## MgZnO2 (P4mm), -0.75% uniaxial strain along [001]
HSE06@PBE results
calculated direct band gap: 4.651 eV
experiment: MgZnO2 (alloy, P63mc): band gap = 4.5 eV (film)

## ordered Sn0.5Si0.5O2 (#82), on the lattice of GeSiO4
DFT (PBE) results
remark: doubtful
reciprocal of the direction-averaged inverse hole effective mass: 3.335 m_0

## ordered Zr0.25Hf0.75O2 (#10)
MACE-MPA-0 (machine-learned potential) results
K0: 205 GPa

## GeSe, nanosheet, +0.8% biaxial strain in its plane
DFT (PBE) results
ionisation energy: 4.4 eV

## Ge5C7 (#156)
DFT (PBE) results
electronic DOS in a window of about ±0.4 eV centered on the Fermi energy: 0.144 states/eV per atom

## ordered Ba0.5Sr0.5HfO3 (#38)
DFT (PBEsol) results
density: 8.050 g/cm³
average nearest-neighbor distance: 2.192 Å
lattice parameter a: 7.866 Å
length of lattice vector b: 3.229 Å
lattice parameter c: 11.01 Å
average distance from the Hf site to its 6 nearest neighbors: 2.111 Å

## GeSiO4 (P63mc)
DFT (PBEsol) results
remark: doubtful
V/N: 19 Å3/atom

## BaCdOS (Cmcm)
DFT (PBEsol) results
remark: without LO-TO splitting
maximum zone-center phonon frequency (no LO-TO splitting): 551 cm⁻¹

## YScAlN3 (#38), at 8 GPa
DFT (PBE) results
calculated E_gap: 0.3 eV

## ε-FeSi, at 4 GPa
MACE-MPA-0 (machine-learned potential) results
lowest zone-center optical phonon frequency (negative if imaginary): 187.2 cm⁻¹

## Hf2ZrSiO8 (I-4m2)
DFT (PBE) results
calculated E_gap: 4.3 eV

## ZrNbC2 (P4/mmm)
PET-MAD-S 1.6 (machine-learned potential) results
V/N: 12 Å3/atom

## ordered Ba3Si0.5Ge0.5O5 (#121)
DFT (r2SCAN) results
remark: doubtful
reciprocal of the direction-averaged inverse hole effective mass: 1.225 m_0

## cubic SrTiO3 (Pm-3m)
DFT (PBEsol) results
remark: without LO-TO splitting
maximum zone-center phonon frequency (no LO-TO splitting): 533 cm⁻¹
experiment: highest zone-centre phonon = 546.1 cm⁻¹ (cubic perovskite, single crystal, 300 K, FTIR reflectivity)

## ordered Ga0.5Al0.5N (#156), -1% uniaxial strain along [1-100]
DFT (PBEsol) results
average transverse strain: 0.249 %

## LiLu4AlTe8 (#216)
MACE-MPA-0 (machine-learned potential) results
Hill shear modulus: 13.02 GPa
aggregate Young's modulus Y (VRH): 34.40 GPa
C11: 46.15 GPa
C12: 25.09 GPa
C44: 15.00 GPa

## NiClI, nanosheet, -1.2% biaxial strain in its plane
DFT (PBEsol) results
remark: doubtful
largest atomic spin magnetic moment: 1.276 μB
strain energy per atom: 2.801 meV/atom

## GaAl2N3 (#156)
DFT (r2SCAN) results
V/N: 11 Å3/atom

## HfSn3S2Se6 (P3m1)
HSE06@PBE results
calculated direct band gap: 1.560 eV

## Ag2InScO4 (#164), +2% biaxial strain in the (0001) plane, other dimensions held
DFT (PBE) results
calculated direct band gap: 1.521 eV

## wurtzite InSb (#186)
PBE+D3(BJ) results
remark: doubtful
Hill shear modulus: 18.38 GPa
aggregate Young's modulus Y (VRH): 48.02 GPa
C11: 67.56 GPa
C12: 32.88 GPa
C13: 22.10 GPa
C33: 83.27 GPa
experiment: InSb (zincblende, F-43m): shear modulus = 24.2 GPa (isotropic polycrystal average), Young's modulus = 61.9 GPa (isotropic polycrystal average)

## ordered ZnSe0.25Te0.75 (#115)
rVV10 results
remark: doubtful: it includes the strain energy of another functional's geometry
formation energy from the elements: -0.5 eV/atom

## L12 Pd3Fe (#221)
DFT (PBE) results
V/N: 15 Å3/atom

## Ge4Si (I-4m2)
revTPSS results
formation energy from the elements: 0.0 eV/atom